Relaxed structures from a DFT study of As on O's site in ZrO2 (P42/nmc)

They can include metastable forms and reference structures, such as a clean host or a free molecule. Learned potentials proposed many of the starting structures, and made any amorphous part.

A periodic cell (AsO39Zr20, charge +2, atomic moments summing to 0.8 μB), relaxed in r2SCAN with forces of up to 0.38 eV/Å left:
60
Lattice="3.6008 7.2017 -5.2272 3.6008 7.2017 5.2272 7.2017 -3.6008 -5.2272" pbc="T T T"
As 10.468 4.399 -9.477
O 10.088 2.925 -8.343
O 8.172 4.507 -7.634
Zr 6.363 4.486 -6.606
Zr 9.953 4.506 -6.444
O 9.904 2.665 -5.666
O 13.308 9.847 -5.665
O 6.33 2.666 -5.515
O 6.172 6.322 -5.452
O 9.839 6.325 -5.465
O 8.055 4.551 -5.062
O 8.15 0.948 -4.982
O 4.511 4.331 -5.029
O 8.079 8.113 -5.026
O 11.666 8.052 -4.969
Zr 8.045 2.777 -3.995
Zr 8.164 6.336 -3.961
Zr 11.646 9.889 -4.024
Zr 4.495 2.526 -3.9
Zr 4.746 5.933 -3.891
Zr 11.748 6.286 -3.898
Zr 8.156 9.836 -3.906
Zr 8.249 -0.642 -3.695
O 9.869 2.886 -3.069
O 6.298 2.686 -2.873
O 9.925 6.284 -2.891
O 9.909 9.992 -2.877
O 6.337 -0.561 -2.837
O 2.698 2.68 -2.764
O 6.35 6.382 -2.822
O 6.452 9.982 -2.74
O 7.983 4.545 -2.505
O 4.509 0.973 -2.375
O 4.454 4.499 -2.37
O 8.171 8.1 -2.394
O 11.771 8.226 -2.391
O 8.219 0.975 -2.341
O 8.123 11.878 -2.34
O 4.559 8.403 -2.173
Zr 9.786 4.446 -1.578
Zr 2.779 0.846 -1.372
Zr 6.348 0.895 -1.305
Zr 6.273 4.485 -1.284
Zr 6.379 8.056 -1.282
Zr 9.972 8.067 -1.309
Zr 2.665 4.333 -1.195
Zr 6.394 11.596 -1.236
O 6.062 6.295 -0.293
O 10.037 6.26 -0.337
O 6.299 2.688 -0.224
O 2.456 2.524 -0.12
O 6.295 9.824 -0.137
O 7.878 4.541 0.115
O 8.116 7.99 0.211
O 4.37 4.39 0.263
O 4.373 8.109 0.389
Zr 8.246 6.195 1.32
Zr 4.546 6.253 1.307
O 6.402 6.31 2.332
O 4.524 8.045 3.021
